Calculated properties

Rb2PbO3 (space group Cmc21); r2SCAN; electron band mass 0.49 m₀
SrPbO$_{3}$ (space group R3c); an optimally tuned hybrid with spin-orbit coupling; theoretical bandgap energy 1.5 eV [observed: SrPbO3 (Pnma): band gap 1.76 eV (optical)]
Ba$_{2}$CaTi$_{3}$O$_{9}$ (space group Amm2); HSE06; theoretical bandgap energy 3.7 eV
Ca$_{2}$TiO$_{4}$ (space group Pbam); HSE06; E$_{form}$ -3.2 eV atom⁻¹